First-principles data

51R-silicon carbide by r²SCAN (remark: without LO-TO splitting) → highest zone-center phonon frequency 970 cm⁻¹ [expt.: SiC (3-layer polytype, F-43m): highest zone-centre phonon = 795 cm⁻¹ (Raman)]
Sr3(BO3)As (P63/mmc) by r²SCAN (remark: without LO-TO splitting) → highest zone-center phonon frequency 1248 cm⁻¹
TlPTeO5 (P-1) by r²SCAN (remark: without LO-TO splitting) → highest zone-center phonon frequency 1119 cm⁻¹
WNa5O4N (Cmc2_1, orthorhombic) by r²SCAN (remark: without LO-TO splitting) → highest zone-center phonon frequency 935 cm⁻¹